With r2SCAN+rVV10 shifted to the HSE06 gap, we obtain for C10H3Cl6NO (P21) a refractive index (589 nm, 20° from c) of 1.70, a RI at 589 nm (along b) of 1.81 and a refractive index for 589 nm light polarised at an angle of 29° to the a-axis of 1.99.
Calculations on Mg7Ga5Sn (Imm2) with DFT (r2SCAN) yield a per-atom electron population of the occupied Ga(4s) states of 1.4, a normalized first moment of the occupied Ga 4s projected density of states about E_F of -6.07 eV, a per-atom electron population of the occupied Ga(4p) states of 2.8, a normalized first moment of the occupied Ga 4p projected density of states about E_F of -3.38 eV, a per-atom electron population of the occupied Sn(5s) states of 1.8 and a normalized first moment of the occupied Sn 5s projected density of states about E_F of -6.64 eV.
Calculations on Cs2TlFeO4 (I-4) with r2SCAN+U yield a hole eff. mass (ab plane) of 11 m0 and a hole effective mass along c of 17 m0.
Calculations on ZnCrTeO6 (P-31c) with DFT (r2SCAN) yield a principal EFG component V_zz at the Zn site of -2.69 ×10²¹ V/m², a η_Q(Zn) of 0.94, a Zn quadrupolar coupling constant C_Q (absolute value) of 7.93 MHz, a Zn NQR frequency ν_NQR (highest line) of 2.12 MHz, a principal EFG component V_zz at the Cr site of -7.02 ×10²¹ V/m² and a η_Q(Cr) of 0.11.
Calculations on C8H2CdCl2O4 (P21/c) with r2SCAN+rVV10 yield an electron effective mass along [001] of 2.1 m0 and a conduction-band effective mass along b of 12 m0.
Calculations on Ag2ZrS3 (C2/m) with DFT (r2SCAN) yield a ⟨q_Bader⟩(Ag) of 0.41 e, a ⟨q_Bader⟩(Zr) of 2.16 e and a ⟨q_Bader⟩(S) of -1.00 e.
Calculations on Ti5PdZn6 (Immm) with DFT (r2SCAN) yield a principal EFG component V_zz at the Pd site of -2.74 ×10²¹ V/m², a η_Q(Pd) of 0.95, a Pd quadrupolar coupling constant C_Q (absolute value) of 43.8 MHz and a Pd NQR frequency ν_NQR (highest line) of 11.7 MHz.
With DFT (r2SCAN), we obtain for NbPd4Au2 (P1) an electronic density of states at the Fermi level N(E_F) of 0.52 per eV per atom.
Calculations on LuAgP2S6 (P-31c) with r2SCAN+rVV10 shifted to the HSE06 gap yield a refractive index at 589 nm (E ⊥ c) of 2.64 and a refractive index along the c axis at 589 nm of 2.36.
Calculations on CeNiSnH (Pnma) with DFT (r2SCAN) yield a mean atomic volume of 17 Å³/atom. Experimentally, CeNiSnH (Pna21) has a volume of 16.80 Å³/atom (diffraction).
With DFT (r2SCAN), we obtain for La21Mn8Si7C12 (Fm-3m) a net magnetic moment μ of 0.3 μB per atom.
Calculations on Mn3FeAs4 (P2/m) with DFT (r2SCAN) yield a Drude plasma frequency of 4.68 eV, a Fermi velocity v_F (rms) of 5.75 ×10⁵ m/s, a resistivity–mean free path product (ρλ) of 15.4 ×10⁻¹⁶ Ω m², a minimum plasma frequency of 4.62 eV, a largest intraband plasma frequency of 4.74 eV and a ρλ product along the best axis of 14.6 ×10⁻¹⁶ Ω m².
With r2SCAN+rVV10 shifted to the HSE06 gap, we obtain for Y(HSeO3)(SeO3)·2H2O (P212121) a direct-transition absorption onset at α = 1 × 10⁴ cm⁻¹ of 6.25 eV, a calculated absorption onset relative to the band gap of 0.11 eV, a direct-transition absorption onset at α = 10 × 10⁴ cm⁻¹ of 6.31 eV, a direct-transition absorption coefficient α(589 nm) of 0.00 per μm and a limiting efficiency of a 0.5-micrometre-thick solar cell based on the direct absorption spectrum of 0.0 %.
Calculations on Pd6Zn2B (Fm-3m) with DFT (r2SCAN) yield a Drude plasma frequency of 4.46 eV, a Fermi velocity v_F (rms) of 6.42 ×10⁵ m/s and a resistivity–mean free path product (ρλ) of 17.3 ×10⁻¹⁶ Ω m².
With DFT (r2SCAN), we obtain for Li2MnTiSe4 (P2/m) a bulk resistivity times mean free path along the axis where the product is largest of 178 ×10⁻¹⁶ Ω m² and a spin polarisation of the current of 100 %.
Calculations on TiNiP (P-62m) with DFT (r2SCAN) yield a mean atomic volume of 12 Å³/atom.